* WMoN2 (100) (space group Imm2), slab thickness = 4.3 Å: r²SCAN work function 4.24 eV
* rock-salt indium phosphide (110) (space group Fm-3m), slab thickness = 9.8 Å: rev-vdW-DF2 work function 4.84 eV; vs measured: InP (F-43m): work function = 4.65 eV ((110) face)
* TiNbC (11-20) (space group P3m1), slab thickness = 4.6 Å: PBEsol work function 3.52 eV
* B1 cerium monosulfide (110), slab thickness = 22.1 Å: PBE work function 2.44 eV; vs measured: CeS (phase not stated): work function = 3.66 eV (1500 K, thermionic emission)
* TiW (010) (space group Cmmm), slab thickness = 9.1 Å: optB88-vdW work function 4.80 eV
* Sc2CuGeN4 (11-20) (space group P-6m2), slab thickness = 8.5 Å: PBEsol work function 3.97 eV
* SrPtIn2 (001) (space group Cmcm), slab thickness = 7.9 Å: PBEsol work function 3.73 eV
* nickel (111), slab thickness = 10.0 Å: r²SCAN work function 4.87 eV; vs measured: work function = 5.22 eV (fcc, single crystal, (111) face, thermionic emission)
* niobium arsenide (100) (space group I4_1md), slab thickness = 6.9 Å: PBE work function 4.65 eV
* nickel monosilicide, (001) film, ~8 Å thick, outermost Si replaced by Al: PBE work function 3.97 eV
* HfZr2Ti3N6 (100) (space group C2/m), slab thickness = 9.3 Å: optB88-vdW work function 2.74 eV
* dhcp aluminum (10-10), slab thickness = 12.4 Å: r²SCAN work function 4.11 eV; vs measured: Al (Fm-3m): work function = 4.28 eV (clean metal electrode)
* Sn5SSe4 (space group R-3m), (11-20) surface, 6.3 Å film: PBE work function 4.11 eV
* NiAs-type platinum monobismuthide (11-20), slab thickness = 8.7 Å: LDA work function 4.56 eV
* CaAlSi, (11-20) film, approximately 10 Å thick, indexed in the ordered unit cell, with Ba on the outermost Ca sites: PBE work function 3.07 eV
* Ti2Te2P (space group R-3m), sheet, layer count 2: r2SCAN+D3(BJ) work function 5.02 eV
* Al2PAs (space group R-3m), (11-20) surface, 9.1 Å film: PBE work function 4.73 eV
* dicobalt carbide (001) (space group Pnnm), slab thickness = 7.1 Å: PBE work function 5.14 eV
* Ti2Pd3 (001) (space group Cmcm), slab thickness = 4.6 Å: PBEsol work function 4.42 eV
* TiPtSi2, (010) film, approximately 11 Å thick, indexed in the ordered unit cell, with Al on the outermost Si sites: rVV10 work function 4.29 eV
* molybdenum ditelluride (space group P2_1/m), sheet, 1L nanosheet: LDA work function 4.70 eV; vs measured: MoTe2 (1T' (monoclinic), P21/m): work function = 4.5 eV (film, UPS)
* TiTaW2 (010) (space group Cmm2), slab thickness = 9.0 Å: r²SCAN work function 4.83 eV
* MgPb (100) (space group C2/m), slab thickness = 11.0 Å: LDA work function 4.06 eV
* ZrTa2C3 (space group Pmmn), (010) surface, 4.6 Å film: rev-vdW-DF2 work function 3.52 eV
* iridium (110), slab thickness = 6.8 Å: PBE work function 4.74 eV; vs measured: work function = 5.42 eV (single crystal, (110) face, recommended value from a review of measurements)
* CoPd3Ni2 (space group C2/m), (100) surface, 12.8 Å film: LDA work function 5.40 eV
* titanium monoselenide (100) (space group Pnma), slab thickness = 12.8 Å: PBEsol work function 4.77 eV
* FeCoAs2 (space group Pmn21), (010) surface, 10.4 Å film: PBEsol (remark: doubtful) work function 4.78 eV
* D019 MoCo3 (space group P63/mmc), (10-10) surface, 8.8 Å film: r2SCAN+rVV10 (remark: doubtful) work function 4.59 eV
* PdNb2Se6, sheet: r²SCAN work function 5.28 eV
* NbS2, sheet: PBEsol work function 6.13 eV
* HfSeTe (space group P3m1), sheet, 3 layers: LDA (remark: doubtful) work function 5.15 eV